{"formula": "Rh5Fe3", "sg": "Cmmm", "xc": "DFT-r2SCAN", "incompressibility [GPa]": 221}
{"formula": "Sc4C2As", "sg": "Cmcm", "xc": "DFT-r2SCAN", "incompressibility [GPa]": 121}
{"formula": "K6CoS4", "sg": "P63mc", "xc": "r2SCAN+rVV10", "incompressibility [GPa]": 27}
{"formula": "MnNa5O4", "sg": "Pmn21", "xc": "r2SCAN+U", "incompressibility [GPa]": 59}
{"formula": "RhCaSr2O6", "sg": "P21/c", "xc": "DFT-r2SCAN", "incompressibility [GPa]": 122}
{"formula": "Cu2LaCa", "sg": "P21/m", "xc": "DFT-r2SCAN", "incompressibility [GPa]": 43}
{"formula": "Sn2Pd6Ge", "sg": "P-62m", "xc": "DFT-r2SCAN", "incompressibility [GPa]": 151}
{"formula": "Ba6Mg5In", "sg": "Immm", "xc": "DFT-r2SCAN", "incompressibility [GPa]": 18}
{"formula": "SrPd3AgAu", "sg": "P-6m2", "xc": "DFT-r2SCAN", "incompressibility [GPa]": 107}
{"formula": "AlBa2GeP", "sg": "P21/m", "xc": "r2SCAN+rVV10", "incompressibility [GPa]": 32}
{"formula": "Mg5TiAu6", "sg": "Immm", "xc": "DFT-r2SCAN", "incompressibility [GPa]": 97}
{"formula": "Sr2ZnSi2O7", "sg": "P-421m", "xc": "DFT-r2SCAN", "incompressibility [GPa]": 98}
{"formula": "LaNiAl4Ge2", "sg": "R-3m", "xc": "DFT-r2SCAN", "incompressibility [GPa]": 90}
{"formula": "VTi3C2P2", "sg": "P3m1", "xc": "DFT-r2SCAN", "incompressibility [GPa]": 204}
{"formula": "RhFeLaGe2", "sg": "I-4m2", "xc": "DFT-r2SCAN", "incompressibility [GPa]": 111}
{"formula": "MgRhSn4", "sg": "I4/mcm", "xc": "DFT-r2SCAN", "incompressibility [GPa]": 70}
{"formula": "Ni3YSi", "sg": "P4mm", "xc": "DFT-r2SCAN", "incompressibility [GPa]": 146}
{"formula": "ScNi5P", "sg": "P4/mmm", "xc": "DFT-r2SCAN", "incompressibility [GPa]": 179}
{"formula": "NiNbGe2", "sg": "P4/nmm", "xc": "DFT-r2SCAN", "incompressibility [GPa]": 164}
{"formula": "VNiP", "sg": "Pnma", "xc": "DFT-r2SCAN", "incompressibility [GPa]": 181}
{"formula": "WMoC2", "sg": "Pmm2", "xc": "DFT-r2SCAN", "incompressibility [GPa]": 383, "experimental value": "Mo0.5W0.5C (alloy, P-6m2): bulk modulus = 399.9 GPa (in situ high-pressure XRD)"}
{"formula": "BaCaSe2", "sg": "R-3m", "xc": "r2SCAN+rVV10", "incompressibility [GPa]": 46}
{"formula": "Au2NiF8", "sg": "C2", "xc": "r2SCAN+U+rVV10", "incompressibility [GPa]": 42}
{"formula": "GaIn2Sr2", "sg": "C2/m", "xc": "DFT-r2SCAN", "incompressibility [GPa]": 37}
{"formula": "BiMgBaF", "sg": "P4/nmm", "xc": "r2SCAN+rVV10", "incompressibility [GPa]": 42}
{"formula": "WIrZn", "sg": "P4/nmm", "xc": "DFT-r2SCAN", "incompressibility [GPa]": 215}
{"formula": "La6As2Te3S", "sg": "C2/m", "xc": "r2SCAN+rVV10", "incompressibility [GPa]": 67}
{"formula": "SnAuLaSr", "sg": "F-43m", "xc": "DFT-r2SCAN", "incompressibility [GPa]": 51}
{"formula": "Ta4NiIr", "sg": "I422", "xc": "DFT-r2SCAN", "incompressibility [GPa]": 245}
{"formula": "PtS2", "sg": "R-3m", "xc": "r2SCAN+rVV10", "incompressibility [GPa]": 48}
{"formula": "Bi4PdRhBa2", "sg": "Amm2", "xc": "r2SCAN+rVV10", "incompressibility [GPa]": 57}
{"formula": "ThAu2In", "sg": "Fm-3m", "xc": "DFT-r2SCAN", "incompressibility [GPa]": 111}